{"compound": "tetragonal PbHfBa2O6", "space_group": "P4/mmm", "method": "GGA-PBEsol", "electron effective mass [m_0]": 0.19}
{"compound": "trigonal ordered Mg0.5Zn0.5O", "space_group": "P3m1", "system": "at 5 GPa", "method": "r²SCAN", "calculated direct band gap [eV]": 2.403, "measured": "Mg0.5Zn0.5O (alloy, P63mc): band gap = 4.5 eV (film)"}